## TaCl3Br (#12)
MACE-MPA-0+D3(BJ) (machine-learned potential) results
average volume per atom: 25.7 A^3/atom

## scheelite-type calcium tungstate
MACE-MPA-0 (machine-learned potential) results
average volume per atom: 13.7 A^3/atom
experiment: volume = 13.02 Å³/atom (298 K, diffraction)

## Ta2WSn (Ama2)
MACE-MPA-0 (machine-learned potential) results
average volume per atom: 17.9 A^3/atom

## Mg2NaCsSb2 (#12)
PBEsol results
average volume per atom: 31.7 A^3/atom

## Zn3Cu2PdSc3 (#189)
SevenNet-0 (machine-learned potential) results
average volume per atom: 16.8 A^3/atom

## Zn2Ca3Ge4 (#12)
PET-OMAD-S (machine-learned potential) results
average volume per atom: 20.6 A^3/atom

## Mo4CrV4 (#12)
vdW-DF2 results
average volume per atom: 15.1 A^3/atom

## Ni5Ir4 (#139)
PET-OMat-S (machine-learned potential) results
average volume per atom: 12.6 A^3/atom

## NbTaNa2Se3Te (#8)
PBEsol results
average volume per atom: 21.0 A^3/atom

## Cu2Ni5Ti (#139)
MACE-MPA-0 (machine-learned potential) results
average volume per atom: 11.7 A^3/atom

## Sn3SiO8 (P2/m)
r2SCAN results
average volume per atom: 11.0 A^3/atom

## scheelite-type CsTcO4 (I41/a)
SevenNet-l3i5 (machine-learned potential) results
average volume per atom: 22.7 A^3/atom

## Zn3CdS3Te (#44)
HSE06 results
average volume per atom: 23.4 A^3/atom

## TaS2H (R3m)
rev-vdW-DF2 results
average volume per atom: 15.0 A^3/atom

## Co2IrNi3W2 (#6)
HSE06 results
remark: doubtful: the cells may be in different spin or electronic states, so their differences needn't come from the stated change
average volume per atom: 11.9 A^3/atom

## Ga3PtSr (#63)
PBEsol results
average volume per atom: 19.7 A^3/atom

## Rh3IrV6 (#38)
PBEsol results
average volume per atom: 13.2 A^3/atom

## Ag2ZnSiS4 (Pmn21)
r2SCAN results
average volume per atom: 20.7 A^3/atom

## ZrMoSi (Pnma)
r2SCAN results
average volume per atom: 16.9 A^3/atom

## AlGaSe3 (#36)
SevenNet-0+D3(BJ) (machine-learned potential) results
average volume per atom: 22.7 A^3/atom

## VTiGe (#62)
MACE-MPA-0 (machine-learned potential) results
average volume per atom: 15.0 A^3/atom

## rock-salt niobium carbide (#225)
MS-B86bl results
average volume per atom: 11.2 A^3/atom
experiment: volume = 11.16 Å³/atom (diffraction)

## Mo3CrNb2 (#166)
OFR2 results
average volume per atom: 16.0 A^3/atom

## Mg2GeO4 (magnesium orthogermanate) (#55)
LDA results
average volume per atom: 9.4 A^3/atom
experiment: Mg2GeO4 (Fd-3m): volume = 10.01 Å³/atom (diffraction)

## Pd2InGa2 (Cm)
r2SCAN results
average volume per atom: 17.5 A^3/atom

## Ni2VTiSi4 (#139)
PBEsol results
average volume per atom: 12.1 A^3/atom

## Cu4MnSc5 (#123)
PBEsol results
average volume per atom: 16.3 A^3/atom

## PtMoHf2Si2 (#31)
r2SCAN results
average volume per atom: 16.3 A^3/atom

## TiZr3Lu4O14 (#166)
PBEsol results
average volume per atom: 12.3 A^3/atom

## zinc-blende beryllium sulfide
GAM results
average volume per atom: 14.9 A^3/atom

## AlCa2Sr (#123)
PBEsol results
average volume per atom: 35.1 A^3/atom

## Co3Ga2Al2 (R-3m)
PET-OMat-S (machine-learned potential) results
average volume per atom: 13.1 A^3/atom